First-principles data

When ZrAgSn in I4/mmm is calculated with DFT-r2SCAN, the ΔHf is -0.4 eV per atom.
We ran DFT-HSE06 on BaCo₂Si in P6₃/mmc (remark: doubtful) and found that its volume is 22 Å³ per atom.
We ran DFT-r2SCAN on Ag₃Cu₄Sn₃ in P3m1 (under biaxial strain of -3% in the (0001) plane) and found that its density of states N(E) averaged over approximately EF ± 0.2 eV is 0.344 states/eV per atom, its energy relative to the unstrained structure is 11.57 meV atom⁻¹ and its mean in-plane normal stress in the tension-positive convention is -3.223 GPa.
Experimentally, unstrained Ba2S3Zn (Pnma) has a volume of 26.74 Å³/atom (diffraction). We ran PET-OMat-S+D3(BJ) (machine-learned potential) on Ba₂S₃Zn in Pnma (under biaxial strain of +1.6% in the (001) plane) and found that its volume is 27 Å³ per atom.